Calculations on N at the Se position (NSe) in AgIn<sub>2</sub>PSe<sub>2</sub> in I-4m2 with r2SCAN+rVV10 with HSE06 band edges (remark: further charges may be stable) yield a (1−/0) charge transition level above the VBM of 0.50 eV and a (1−/0) charge transition level below the CBM of 0.36 eV. With r2SCAN with HSE06 band edges, we obtain for C on O's site in tetragonal BaTiO3 in P4mm (site 2c at 0.5 0 0.52) (remark: By its imaginary polar vibration the perfect crystal would distort at 0 K, and these numbers are for the undistorted form) a (2−/1−) charge transition level above the VBM of 2.47 eV and a (2−/1−) charge transition level below the CBM of 0.84 eV. With r2SCAN with HSE06 band edges, we obtain for the Ti vacancy (VTi) in O<sub>9</sub>Pb<sub>3</sub>Ti<sub>2</sub>Zr in Cm (at (0.65, 0, 0.17), Wyckoff 2a) (remark: further charges may be stable) a zero-phonon energy for electron capture at a centre of charge 0 of 2.53 eV, a d<sub>FC</sub> (electron capture, initial charge state 0) of 1.20 eV, a PL peak position for radiative electron capture by the 0 charge state of 1.33 eV and a free-to-bound emission linewidth at 300 K (electron capture in charge state 0) of 0.85 eV. With r2SCAN, we obtain for Cu<sub>2</sub>GeS<sub>2</sub>Se(010) surface in Imm2 (outermost layer Cu, subsurface S) a surface relaxation Δz of the outer Cu atoms (relative to the slab center, outward positive) of -0.52 angstrom. Calculations on a self-trapped hole in Cu2MgGeTe4 in I-42m with r2SCAN+rVV10 (remark: no self-trapped carrier was found) yield a polaron stabilization energy of 0.00 eV. With r2SCAN+rVV10 with HSE06 band edges, we obtain for F at the Te position (FTe) in Be<sub>2</sub>MgTe<sub>3</sub> in Cc (Wyckoff 4a (0.36, 0.4, 0.1), at the chemical potential limit that most favors the defect) an energy of defect formation with the Fermi level at the gap centre of 1.99 eV. Calculations on sulvanite Cu3NbSe4 in P-43m with r2SCAN yield a Cu–Se nearest-neighbor distance of 2.45 angstrom and a Nb–Se nearest-neighbor distance of 2.45 angstrom. Calculations on Fe at the Ga position (FeGa) in Al<sub>3</sub>GaN<sub>4</sub> in Pmn2<sub>1</sub> with HSE06 yield a (0/1+) charge transition level above the VBM of 0.17 eV, a (0/1+) charge transition level below the CBM of 4.80 eV, a (1−/0) charge transition level above the VBM of 3.17 eV and a (1−/0) charge transition level below the CBM of 1.80 eV. With r2SCAN+rVV10, we obtain for MoNb<sub>2</sub>S<sub>6</sub> in C2/m a Nb–S nearest-neighbor distance of 2.37 angstrom and a Mo–S nearest-neighbor distance of 2.46 angstrom. With HSE06, we obtain for Li on Si's site in 3C-SiC in F-43m a 0–0 transition energy for hole capture starting from charge state -1 of 1.26 eV, a lattice relaxation energy for hole capture by the -1 charge state of 0.36 eV, a mean phonon energy ħω for hole capture at q = -1 of 74 meV, a HR factor S, lower limit (h⁺ capture, charge state -1) of 4.8, a ΔE<sub>b</sub> (classical, nonradiative hole capture, q = -1) of 0.58 eV and an emission peak energy for radiative hole capture in charge state -1 of 0.91 eV. Calculations on Se at the P position (SeP) in Ca<sub>4</sub>P<sub>8</sub>Sr in C2/m (crystallographic position 8j, x/a = 0.22, y/b = 0.35, z/c = 0.73) with r2SCAN with HSE06 band edges yield a N<sub>unpaired</sub> (q = +1) of 0.00, a N<sub>unpaired</sub> (q = 0) of 1 and a N<sub>unpaired</sub> (q = -1) of 0.00. Calculations on Ho at the Ca position (HoCa) in Ca<sub>2</sub>GeN<sub>4</sub>Si in I-4 (lattice site 2a (0 0 0), host decomposition products as atomic reservoirs) with r2SCAN with HSE06 band edges (remark: further charges may be stable) yield a ΔE<sub>f</sub>(q = +1) with the Fermi energy at the VBM of -1.43 eV, a ΔE<sub>f</sub>(q = -1) with the Fermi energy at the VBM of 6.04 eV, a ΔE<sub>f</sub>(q = -2) with the Fermi energy at the VBM of 10.81 eV and a ΔE<sub>f</sub>(q = -3) with the Fermi energy at the VBM of 14.61 eV. With r2SCAN, we obtain for the Bi–C complex (Bi<sub>Si</sub>–C<sub>i</sub>) in diamond cubic elemental silicon (remark: the host may rearrange around Bi_Si–C_i(0); the host may rearrange around Bi_Si–C_i(-1)) a (1−/0) charge transition level above the VBM of 0.60 eV. Calculations on CsFe<sub>2</sub>Se<sub>3</sub>(010) surface in Cmcm (outermost layer Cs, subsurface Se) with r2SCAN+rVV10 yield a local moment on the iron atoms nearest the surface of 3.21 μB. Calculations on the Ga vacancy (VGa) in AgCuGaInTe<sub>4</sub> in I-4 with r2SCAN+rVV10 with HSE06 band edges (remark: further charges may be stable) yield a N<sub>unpaired</sub> (q = 0) of 1, a N<sub>unpaired</sub> (q = -2) of 1 and a N<sub>unpaired</sub> (q = -3) of 0.00. With r2SCAN, we obtain for a single platinum impurity atom in hexagonal tantalum disilicide (remark: it replaces Si; with a chemical potential of -0.22 eV for the replaced atom) a solution energy referenced to the solute's elemental chemical potential of 0.30 eV. Calculations on the (110) surface of quadruple perovskite CaCu3Mn4O12 in Im-3 (ending in 2 O over O, from the bulk band edges) with HSE06 yield an EA of 5.94 eV. Calculations on the (100) surface of BiSc6S4 in Cmcm (ending in BiSc6S4 over BiSc6S4) with r2SCAN yield a direction-averaged surface stress (tensile positive) of 0.2 N/m. With r2SCAN, we obtain for GaNY<sub>3</sub>(111) surface in Pm-3m (outermost layer N, subsurface Y<sub>3</sub>Ga and, on the other side, outermost layer Y<sub>3</sub>Ga, subsurface N) an avg. surface energy γ<sub>s</sub> of 1.55 J/m2 and an azimuthally averaged mean surface stress (tensile > 0) of 0.5 N/m. Calculations on C on O's site next to Hf on Si's site in alpha-quartz SiO2 in P3221 with PBE0 (remark: C_O–Hf_Si(+2) may not be converged; C_O–Hf_Si(+1) may not be converged; the host may rearrange around C_O–Hf_Si(+1); the host may rearrange around C_O–Hf_Si(+2)) yield a (1+/2+) charge transition level above the VBM of 2.85 eV. With r2SCAN with HSE06 band edges, we obtain for Al at the Si position (AlSi) in y-YPS (2e site, x = 0.15, y = 0.25, z = 0.57, in the growth limit that most favours the defect) (remark: further charges may be stable) a ΔE<sub>f</sub>(q = +1) with the Fermi energy at the VBM of 2.67 eV, a ΔE<sub>f</sub>(q = 0) with the Fermi energy at the VBM of 2.02 eV and a ΔE<sub>f</sub>(q = -1) with the Fermi energy at the VBM of 3.64 eV. Calculations on a Sr self-interstitial (Sr<sub>i</sub>) in BaF<sub>8</sub>Sr<sub>3</sub> in Pm-3m (defect formation energy minimized over growth conditions) with r2SCAN with HSE06 band edges yield an energy of defect formation with the Fermi level at the gap centre of -2.62 eV. Calculations on C<sub>16</sub>H<sub>16</sub>I<sub>2</sub>O<sub>14</sub>Zn<sub>2</sub>(10-1) surface in C2 (outermost layer O (out of HO), subsurface O (out of HO), 2 H, C (out of COI), OI (out of COI), H (out of HO), H (out of HO) and CH, from the bulk band edges) with r2SCAN+rVV10 yield an EA of 3.48 eV. With HSE06, we obtain for the (0001) surface of SrAg2S2 in P-3m1 (ending in Ag over S, from the bulk band edges) a valence band maximum below the vacuum level of 5.39 eV. Calculations on Al on Zn's site in MgZn7O8 in Cm (site 2a at 0.58 0 0.67, in the growth that favours it most) with r2SCAN with HSE06 band edges yield an energy of defect formation with the Fermi level at the gap centre of -1.02 eV. Calculations on the random-alloy phase of Al<sub>0.622</sub>In<sub>0.378</sub>Sb in F-43m with HSE06 yield a calculated band gap with SOC of 1.32 eV and a calculated band gap bowing parameter of 0.24 eV. With r2SCAN, we obtain for an excess electron self-trapped as a small polaron in clinopyroxene CaGe<sub>2</sub>O<sub>6</sub>Zn in C2/c (remark: no self-trapped carrier was found) a polaron stabilization energy of 0.00 eV. With r2SCAN, we obtain for a single tellurium impurity atom in FeB-type titanium monosilicide in Pnma (remark: it replaces Si; with a chemical potential of -0.59 eV for the replaced atom) a solution energy referenced to the solute's elemental chemical potential of 1.89 eV. With r2SCAN, we obtain for full-Heusler Ni<sub>2</sub>SnZr(110) surface (outermost layer Ni2SnZr, subsurface Ni2SnZr) a surface formation energy of 1.56 J/m2. With r2SCAN+rVV10, we obtain for C10H8CdCl2N2 in Pban a volume of 11.4 Å³/atom. As measured, it has a volume of 11.69 Å³/atom (120 K, diffraction). Calculations on the (10-10) surface of Sc6CoSb2 in P-62m (ending in Sc over Sb) with r2SCAN yield a surface relaxation Δz of the outer Sc atoms (relative to the slab center, outward positive) of -0.25 angstrom. With r2SCAN with HSE06 band edges, we obtain for Al on Sn's site in cubic BaSnO3 in Pm-3m a N<sub>unpaired</sub> (q = +2) of 1, a N<sub>unpaired</sub> (q = +1) of 0.00, a N<sub>unpaired</sub> (q = 0) of 1 and a N<sub>unpaired</sub> (q = -1) of 0.00.